DFT-r2SCAN predicts that the (010) facet of zinc orthoarsenate (Zn3(AsO4)2) (P2_1/c) (outermost layer a half layer of Zn, subsurface O) has a calculated surface gap of 2.85 eV.
DFT-r2SCAN predicts that Ge3Sb4O12 (I-43d) has a calculated lowest direct energy gap with spin–orbit effects of 4.00 eV.
r2SCAN with HSE06 band edges predicts that a missing Te atom in praseodymium oxytelluride (Pr2O2Te) (I4/mmm) (remark: further charges may be stable) has a ZPL (h⁺ capture at q = +1) of 1.65 eV, a reorganisation energy λ for hole capture by a centre of charge +1 of 0.46 eV, an average phonon energy ⟨ħω⟩ for hole trapping at a defect of charge +1 of 29 meV, a Huang–Rhys factor (lower bound) for hole capture in the +1 charge state of 16.1, a classical barrier ΔE_b for non-radiative hole capture in the +1 charge state of 0.77 eV and an emission peak energy for radiative hole capture in charge state +1 of 1.19 eV.
DFT-r2SCAN gives rhombohedral Cr2Se3 (R-3) a volume of 20.5 Å3/atom. In the lab, it shows a volume of 19.49 Å³/atom (diffraction).